| Compound | Space group | Case | experiment | Functional | Remark | Result |
|---|---|---|---|---|---|---|
| NbWMoSe6 | Cm | sheet, 1 layer | - | r2SCAN+D3(BJ) | - | formation energy from the elements -0.7 eV atom⁻¹ |
| Zr$_2$V$_3$Cr | R$\bar{3}$m, rhombohedral | sodium dopant on a zirconium site ($\mathrm{Na_{Zr}}$), 1 out of 8 | - | hybrid DFT (HSE06) | - | density of states N(E) averaged over approximately E$_F$ ± 0.4 eV 0.864 states/eV per atom |
| La$_{13}$Zn$_2$ | P$\bar{1}$, triclinic | neutral lanthanum interstitial ($\mathrm{La_{i}}$), calculated in a cell of 30 atoms | - | vdW-DF-C09 | - | density of states N(E) averaged over approximately E$_F$ ± 0.4 eV 1.352 states/eV per atom |
| CdSe | P42/mnm | (001) surface, 10.8 Å film | CdSe (hexagonal, P63mc): electron affinity = 4.95 eV | N12 | - | electron affinity χ 4.1 eV |
| CaZnGe | P6$_3$/mmc, hexagonal | - | - | HSE12 | - | calculated bandgap 0.0 eV |
| (001)-oriented CsGaBr$_4$ surface | Pnma, orthorhombic | 10.0 Å thick film | - | TASK | - | ionization energy 7.6 eV |
| Yb$_2$Si$_2$O$_7$ | - | (110) slab, ~11 Å thick, outermost O replaced by Se | - | DFT-PBEsol | doubtful | calculated bandgap 0.0 eV |
| BiNbO$_4$ | P$\bar{1}$, triclinic | gadolinium dopant on a niobium site ($\mathrm{Gd_{Nb}}$) (site 2 of 2), 1 out of 4 | BiNbO4 (P-1): optical gap = 3.36 eV (at an unstated temperature, by diffuse reflectance, on a polycrystal) | PBEsol+SOC | doubtful | calculated largest spacing between adjacent energy levels near the Fermi level 1.138 eV |
| (10$\bar{1}$0)-oriented ordered W$_{0.625}$Mo$_{0.375}$ surface | R32, rhombohedral | 4.1 Å thick film | - | HISS | - | calculated bandgap 0.0 eV |
| Cs$_3$BiTe$_3$ | R3m, rhombohedral | - | - | hybrid DFT (HSE06) | - | calculated bandgap 1.7 eV |
| Zr$_5$Si$_2$As | Fmmm, orthorhombic | neutral nitrogen in an interstitial position ($\mathrm{N_{i}}$), relative to the pure elements, supercell of 32 atoms | - | DFT (LDA) | doubtful: it includes the strain energy of another functional's geometry | defect formation energy -3.4 eV |
| BaPd2Ge | R-3m | (11-20) surface, 4.4 Å film | - | DFT (r2SCAN) | - | E$_{surf}$ 0.8 J/m² |